Calculated properties

We ran vdW-DF3-opt2 on wurtzite boron phosphide and found that its volume is 12 Å³ per atom. When BP (F-43m) is measured, the volume is 11.77 Å³/atom (diffraction).
When dimanganese nitride (No. 194) (under 6 GPa) is calculated with hybrid DFT (HSE06), the density of states within about 0.2 eV of the Fermi level is 0.488 states/eV per atom.
We ran DFT-LDA on Ca2AuCuP2 (No. 187) and found that its calculated band gap is 0.0 eV.
When TiAuSi2 (No. 123) is calculated with DFT (PBEsol), the volume is 15 Å³ per atom.
We ran Stillinger-Weber (force field) on CdHg5S2Se4 (P1) and found that its bulk modulus is 56 GPa.
We ran SevenNet-0 (machine-learned potential) on Pb3Sn3Se2Te4 (No. 12) (+1.5% (010) biaxial strain) and found that its volume is 33 Å³ per atom.
When AlAsGeSe (No. 156) is calculated with rSCAN (remark: doubtful: it includes the strain energy of another functional's geometry), the formation energy is -0.5 eV per atom.
When NaCd2InSe2S2 (No. 42) is calculated with DFT (PBEsol), the calculated band gap is 1.2 eV.
We ran r²SCAN+D3(BJ) on mercurous nitrite (No. 14) (under 1.5 GPa) and found that its calculated band gap is 2.2 eV.
We ran r²SCAN+D3(BJ) on thortveitite-type In2Ge2O7 (C2/m) (remark: without LO-TO splitting) and found that its highest zone-center phonon frequency is 1027 cm⁻¹.
We ran r²SCAN+rVV10 on Co2Al2Si (P-3m1) and found that its volume is 13 Å³ per atom.
When BaPt2Li4 (No. 139) is calculated with SCAN, the formation energy is -0.5 eV per atom.
We ran SevenNet-l3i5 (machine-learned potential) on MnP-type nickel monosilicide (No. 62) (under uniaxial strain of -2% in the [100] direction) and found that its energy relative to the unstrained cell is 1.481 meV/atom and its uniaxial stress, positive in tension is -2.014 GPa.
When Mo2Si3C5 (No. 160) (+1% (0001) biaxial strain) is calculated with PBEsol+DMFT, the calculated band gap is 0.0 eV.
When TiAg2 (No. 191) is calculated with DFT (PBEsol), the volume is 16 Å³ per atom.
When InTi2AlSb4 (No. 160) is calculated with SevenNet-0 (machine-learned potential), the formation energy is -0.1 eV per atom.
When MgHf3C (No. 221) (lattice fixed to that of MgTi3C) is calculated with HISS+SOC, the density of states within about 0.2 eV of the Fermi level is 0.276 states/eV per atom.
When Sr2PdGa3 (No. 25) is calculated with PET-OMAD-S (machine-learned potential), the shear modulus (Hill average) is 22.70 GPa, the Young's modulus (Hill average) is 58.48 GPa, the Poisson's ratio (Hill average) is 0.288, the longitudinal speed of sound in a polycrystal is 3.706 km/s, the transverse speed of sound in a polycrystal is 2.022 km/s and the elastic Debye temperature is 231.3 K.
When ZnTlF3 (No. 221) is calculated with DFT (PBEsol), the highest zone-centre vibration of the computed cell is 468.9 cm⁻¹.
We ran DFT (PBEsol) on ordered Ta2Si0.75Ge0.25 (No. 89) and found that its formation energy is -0.5 eV per atom.
When zirconium carbide (No. 191) is calculated with DFT (r2SCAN), the formation energy is -0.3 eV per atom. When ZrC (Fm-3m) is measured, the formation enthalpy is -207.1 kJ/mol (298 K).
We ran DFT (r2SCAN) on ScBr2I (Cmcm) (remark: doubtful) and found that its hole mass (harmonic mean over directions) is 0.597 m_e.
When zirconium monosilicide (No. 216) is calculated with hybrid DFT (HSE06) (remark: doubtful: it includes the strain energy of another functional's geometry), the formation energy is 0.4 eV per atom. In the lab, ZrSi (phase not stated) shows a formation enthalpy of -35.4 kcal/mol, or -0.768 eV/atom (298 K).
We ran DFT (r2SCAN) on CuPS3 (No. 136) (under 4 GPa) and found that its lattice constant a is 5.021 Å, its lattice constant c is 14.94 Å, its density is 3.363 g/cm³, its mean distance to the nearest neighbour is 2.078 Å, its shortest distance from Cu to its first shell of neighbours is 2.240 Å and its longest distance from Cu to its first shell of neighbours is 2.240 Å. In experiments on CuPS3 (P42/mnm) at ambient pressure, a = 5.256, c = 15.066 Å (X-ray diffraction).